Calculated properties

Calculations on HfSn2PtS8 in P2/m with r2SCAN+D3(BJ) yield a calculated band-gap energy of 1.3 eV.
With WC, we obtain for SrMoO3 in I4/mcm a calculated band-gap energy of 0.0 eV.
With HSE, we obtain for Zn2Pb2SSe2Te in Amm2 a calculated band-gap energy of 1.1 eV.
Calculations on Pt2Cu4Al9 in P-3m1 (on the lattice of Ni2Cu4Al9) with GGA-PBEsol yield a calculated band-gap energy of 0.0 eV.
Calculations on Pb2NiF6 in P-3m1 with MN15 yield a calculated band-gap energy of 7.1 eV.
With r²SCAN, we obtain for Zr2CrWTa4C8 in P-1 ((001) plane strained biaxially by +3%, remaining dimensions unchanged) a calculated band-gap energy of 0.0 eV.
With HSE, we obtain for PtSi in Pmmn a calculated band-gap energy of 0.0 eV. When PtSi (phase not stated) is measured, the band gap is 0 eV (metallic, no gap).
With HSE, we obtain for W5Mn in Cmmm a calculated band-gap energy of 0.0 eV.
With r²SCAN, we obtain for Co2CuAl3 in P4/mmm (+1.5% equibiaxial strain in (100)) a calculated band-gap energy of 0.0 eV.
With HSE, we obtain for Ti2NbMo3 in R-3m a calculated band-gap energy of 0.0 eV.
Calculations on GdSc2ZnN in P4/mmm with HISS yield a calculated band-gap energy of 0.0 eV.
With HSE, we obtain for Pt2AgIn4 in R-3m a calculated band-gap energy of 0.0 eV.
With HSE, we obtain for Sb2O5 in Cmmm a calculated band-gap energy of 1.2 eV. In experiments on Sb2O5 (phase not stated), the band gap is 3.0 eV (anodic passive film on the metal).
With evGW0@r2SCAN, we obtain for InGa6As7 in R3m a calculated band-gap energy of 1.2 eV.
Calculations on NiPt in P2/m (+1% uniaxial strain along [001]) with HISS yield a calculated band-gap energy of 0.0 eV. Experiment gives unstrained Pt0.5Ni0.5 (alloy, disordered fcc, Fm-3m) a band gap of 0 eV (a metal, no gap).
With GGA-PBEsol, we obtain for CaZnV2O7 in C2 a calculated band-gap energy of 2.7 eV.
Calculations on Mg2Co2Sn in P4/mbm with HSE (remark: doubtful: it relaxed to a cell whose proportions differ from the given one's by over 8%) yield a calculated band-gap energy of 0.0 eV.
Calculations on BaMgZn2 in R3m (-1% uniaxial strain along [0001]) with HSE yield a calculated band-gap energy of 0.0 eV.
With PBE0, we obtain for InGaAlSb3 in P3m1 a calculated band-gap energy of 1.0 eV.
With DFT-LDA, we obtain for Ba2YAgO4 in P4/mmm (at 5 GPa) a calculated band-gap energy of 1.6 eV.
Calculations on LiScPb2O6 in R3 with vdW-DF yield a calculated band-gap energy of 0.8 eV.
With GGA-PBEsol, we obtain for Cd5HgSTe5 in Pmm2 a calculated band-gap energy of 0.3 eV.
With PBEsol+DMFT, we obtain for Fe6In2SnSb in P-6m2 (on the lattice of Pd6In2SnSb) a calculated band-gap energy of 0.0 eV.
Calculations on TaNb2W4Cr in R-3m with DFT-LDA yield a calculated band-gap energy of 0.0 eV.
Calculations on Cs3BiBr6 in Fm-3m with r²SCAN yield a calculated band-gap energy of 3.9 eV.
With HSE, we obtain for Y8Pd in P-62m (-2.4% equibiaxial strain in (0001)) a calculated band-gap energy of 0.0 eV.
Calculations on Nb2Co3Zn2 in R-3m (spin-paired calculation) with r²SCAN yield a calculated band-gap energy of 0.0 eV.
With HSE03, we obtain for Nb4W5 in I4/mmm ([110] axis strained uniaxially by +3.6%) a calculated band-gap energy of 0.0 eV.
With PBEsol+DMFT, we obtain for ZrHfCrC in P-6m2 (lattice parameters set to ZrWCrC values) a calculated band-gap energy of 0.0 eV.
Calculations on delafossite YCuO2 in R-3m ((0001) plane strained biaxially by +3%, remaining dimensions unchanged) with vdW-DF2 yield a calculated band-gap energy of 2.8 eV. Experimentally, unstrained YCuO2 (phase not stated) has an optical gap of 3.5 eV.
Calculations on wurtzite ZnTe in P63mc (-1.5% biaxial strain in the (11-20) plane) with HSEsol yield a calculated band-gap energy of 2.1 eV. Experiment gives ZnTe (P63mc) a band gap of 2.3 eV (nanostructure, micro-photoluminescence of single nanowires at room temperature).
With r2SCAN+rVV10, we obtain for Nb2O5 in P-1 (at 8 gigapascals) a calculated band-gap energy of 2.7 eV. Measurements on Nb2O5 (phase not stated) find a band gap of 3.4 eV (n-type).